RbGeBr$_3$ (Pm$\bar{3}$m), at 2 GPa by WC -> theoretical energy gap 0.00 eV; vs expt.: RbGeBr3 (perovskite) at ambient pressure: band gap = 2.74 eV
GeSi5C6 (P3m1) by PBE -> theoretical energy gap 1.76 eV
ordered AlP$_{0.75}$As$_{0.25}$ (I$\bar{4}$2m), +0.5% biaxial strain in the (001) plane by HSE06@PBE -> theoretical energy gap 2.10 eV
cubic SrTiO$_3$, +2% uniaxial strain along [001] by GW (G₀W₀@PBE) -> theoretical energy gap 3.11 eV; vs expt.: unstrained SrTiO3 (Pm-3m): band gap = 3.2 eV (298 K)
MoSeTe (P-6m2), +3.6% biaxial strain in the (0001) plane by HSE06@PBE (remark: doubtful: the step to a band edge, which was taken from another method's bands, may not hold here) -> theoretical energy gap 0.56 eV
HfZr3O8 (P-4m2), -3% uniaxial strain along [001] by r2SCANh -> theoretical energy gap 5.26 eV
GaS (P$\bar{6}$m2) by PBE0@PBE -> theoretical energy gap 2.92 eV; vs expt.: GaS (beta polytype, hexagonal, P63/mmc): band gap = 2.59 eV (77 K)
LiCd5O3F5 (R3m), +1% biaxial strain in the (0001) plane by PBE -> theoretical energy gap 0.93 eV